Calculated properties

Calculations on orthorhombic CoZrSi4 (Amm2) with PBEsol yield a volume of 14 Å³/atom.
With PBEsol, we obtain for hexagonal CrNiP (P-62m) a volume of 11 Å³/atom.
Calculations on rhombohedral AsSbSTe2 (R3m) (pressurized to 1 GPa) with r2SCAN+rVV10 yield a volume of 27 Å³/atom.
With PBEsol, we obtain for tetragonal Co2HfSi (P4/mmm) (+1% axial strain in the [110] direction) a volume of 13 Å³/atom.
With PBE+D3(BJ), we obtain for trigonal MoSnS2Se2 (P3m1) ((0001) in-plane biaxial strain of +1.6%) a volume of 21 Å³/atom.
With MACE-MPA-0 (machine-learned potential), we obtain for SrSnZr2O6 (Pmm2) a volume of 15 Å³/atom.
Calculations on tetragonal ordered In0.5Al0.5P (P-4m2) ((001) in-plane biaxial strain of -1%) with PET-OMAD-S (machine-learned potential) yield a volume of 23 Å³/atom.
Calculations on cubic FeCo (Pm-3m) (+3% axial strain in the [111] direction) with WC yield a volume of 11 Å³/atom. Measurements on unstrained FeCo (Pm-3m) find a volume of 11.66 Å³/atom (diffraction).
Calculations on tetragonal ordered Ta2.5Nb0.5Sb (P-4m2) ((001) in-plane biaxial strain of +2%) with LAK yield a volume of 20 Å³/atom.
Calculations on tetragonal CdCaO2 (P4/mmm) ((001) in-plane biaxial strain of +2.4%) with PBE yield a volume of 14 Å³/atom.
With BLYP, we obtain for trigonal Cd2MgSeTe2 (P3m1) (-0.8% axial strain in the [1-100] direction) a volume of 35 Å³/atom.
Calculations on orthorhombic TiZrGe2S8 (Immm) with PBE yield a volume of 21 Å³/atom.
Calculations on tetragonal zirconium silicon sulfide (P4/nmm) with AM05 yield a volume of 17 Å³/atom. Measurements on it find a volume of 16.86 Å³/atom (diffraction).
With MACE-MPA-0 (machine-learned potential), we obtain for orthorhombic bismuth antimonate (Cmmm) ((001) in-plane biaxial strain of -1.6%) a volume of 14 Å³/atom. When unstrained BiSbO4 (C2/c) is measured, the volume is 12.86 Å³/atom (293 K, diffraction).
Calculations on orthorhombic ordered Sn0.5Ge0.5 (Pmm2) (-3% axial strain in the [010] direction) with SevenNet-l3i5 (machine-learned potential) yield a volume of 29 Å³/atom.
Calculations on orthorhombic AlGaB2P4 (Imm2) with rev-vdW-DF2 yield a volume of 20 Å³/atom.
Calculations on AlBiO4 (P3121) with MACE-MPA-0 (machine-learned potential) yield a volume of 16 Å³/atom.
Calculations on tetragonal Ni5Pt4Fe2Mn (P4mm) (-1.5% axial strain in the [001] direction) with PBEsol yield a volume of 12 Å³/atom.
With MACE-MPA-0 (machine-learned potential), we obtain for monoclinic PdPtTi2Si4 (Pm) (pressurized to 10 GPa) a volume of 14 Å³/atom.
With RPBE, we obtain for trigonal Mg2PbSe3 (P-3m1) a volume of 25 Å³/atom.
With SevenNet-0 (machine-learned potential), we obtain for orthorhombic CuYOTe (Pmm2) a volume of 22 Å³/atom.
With PET-MAD-S 1.6+D3(BJ) (machine-learned potential), we obtain for CsYF4 (R-3m) a volume of 18 Å³/atom.
Calculations on cubic Al5AgS8 (F-43m) (pressurized to 12 GPa) with PBE yield a volume of 17 Å³/atom.
With BLYP, we obtain for tetragonal ordered ZnTe0.5S0.5 (P-4m2) a volume of 26 Å³/atom.
Calculations on cubic PtCuSb (F-43m) with r2SCAN yield a volume of 19 Å³/atom.
With LDA, we obtain for Na2PtO2 (Immm) (-1.2% biaxial strain in the (001) plane) a volume of 13 Å³/atom. In the lab, unstrained Na2PtO2 (Immm) shows a volume of 13.71 Å³/atom (diffraction).
With PBE+U, we obtain for orthorhombic Mn2Ti2CaO9 (Pmmn) a volume of 12 Å³/atom.
Calculations on K2LiBiCl6 (P4/mmm) with PET-OMat-S (machine-learned potential) yield a volume of 32 Å³/atom.
Calculations on tetragonal SnInAu6 (P4/mmm) with MACE-MPA-0 (machine-learned potential) yield a volume of 19 Å³/atom.
With LDA, we obtain for Cd2Zn3S3Se2 (R3m) (-0.8% biaxial strain in the (0001) plane) a volume of 22 Å³/atom.
Calculations on 1T-titanium diselenide (P-3m1) with PBE+D3(BJ) yield a volume of 20 Å³/atom. As measured, it has a volume of 21.80 Å³/atom (diffraction).
With PBE, we obtain for hexagonal Re3VZrHf (P6_3mc) a volume of 17 Å³/atom.